{"formula": "FeGa3Ge2Sc3", "sg": "P-62m", "case": "biaxial ε∥ = -1%, (10-10) plane", "xc": "DFT (r2SCAN)", "near-Fermi-level density of states (DOS, window half-width ≈ 0.2 eV) [states/eV per atom]": 0.237, "energy relative to the unstrained structure [meV/atom]": 2.459, "average in-plane normal stress (+ tensile, − compressive) [GPa]": -2.294}
{"formula": "CuAgTlAlS4", "sg": "I-4", "xc": "WC", "remark": "doubtful: it includes the strain energy of another functional's geometry", "formation energy per atom [eV atom⁻¹]": -0.54}
{"formula": "beta-FeSi2", "case": "biaxial ε∥ = -1%, (010) plane", "xc": "DFT (r2SCAN)", "V/N [A^3/atom]": 12.0, "lab value": "unstrained FeSi2 (Cmce): volume 12.54 Å³/atom (diffraction)"}
{"formula": "Cr2MnPbSe6", "sg": "R3", "xc": "MACE-MPA-0 (machine-learned potential)", "GH [GPa]": 21.07, "VRH Young's modulus [GPa]": 55.80, "elastic stiffness constant C11 [GPa]": 87.15, "elastic stiffness constant C12 [GPa]": 43.11, "elastic stiffness constant C13 [GPa]": 39.49, "elastic stiffness constant C33 [GPa]": 64.07}
{"formula": "Ba2O6SnTi", "sg": "P4/mmm", "xc": "DFT (r2SCAN)", "D_calc [g/cm3]": 6.643, "mean distance to the closest neighbouring atom [Å]": 2.170, "lattice parameter a [Å]": 4.070, "lattice parameter c [Å]": 8.106, "average nearest-neighbor distance at the 6-coordinate Sn site [Å]": 2.056}
{"formula": "Cl6CsGeSb", "sg": "P312", "case": "lattice parameters set to CsGeSbBr6 values", "xc": "DFT (PBEsol)", "remark": "doubtful: it relaxed to a cell whose proportions differ from the given one's by over 8%", "elastic stiffness constant C44 [GPa]": 3.24, "Poisson's ratio (Voigt–Reuss–Hill average)": 0.302, "speed of sound (longitudinal, polycrystalline) [km s⁻¹]": 2.089, "transverse sound velocity vt of the polycrystalline aggregate [km s⁻¹]": 1.113, "Debye characteristic temperature from elastic data [K]": 109.5}
{"formula": "O6Sn2Ti", "sg": "P-31c", "xc": "DFT (r2SCAN)", "remark": "doubtful: a label or description may not fit the structure that was computed", "energy measured from that of the P-31m ordering with an unlike-pair fraction of 67% [meV/atom]": -54.50}
{"formula": "ordered In0.5Sc0.5N", "sg": "Pmc2_1", "xc": "PBE0", "calculated Eg (direct) [eV]": 3.913}
{"formula": "AsAu3H3La3Sb2", "sg": "R3", "xc": "WC", "electron effective mass m* [mₑ]": 0.28}
{"formula": "NbPb4Rh6Ti", "sg": "Cmmm", "xc": "DFT (PBEsol)", "V/N [A^3/atom]": 17.2}
{"formula": "Li3BiO4", "sg": "P2/c", "xc": "SOGGA11", "electron effective mass m* [mₑ]": 0.70}
{"formula": "F3Li3MoO3", "sg": "R3", "xc": "WC", "calculated energy gap [eV]": 4.09}
{"formula": "Pb3HgS2Se2", "sg": "R3m", "xc": "DFT (PBEsol)", "lattice parameter a [Å]": 4.186, "lattice parameter c [Å]": 40.44, "D_calc [g/cm3]": 8.477, "mean distance to the closest neighbouring atom [Å]": 2.909}
{"formula": "Al3As3BSb", "sg": "Amm2", "case": "uniaxially strained by -3% along [001]", "xc": "hybrid DFT (HSE06)", "V/N [A^3/atom]": 21.5}
{"formula": "AlCl4I2V", "sg": "C2/m", "case": "lattice parameters set to VCrCl4I2 values", "xc": "rVV10", "maximum site-projected spin moment [Bohr magnetons]": 1.822}
{"formula": "CoFeGe2Y", "sg": "I-4m2", "xc": "OFR2", "calculated energy gap [eV]": 0.00}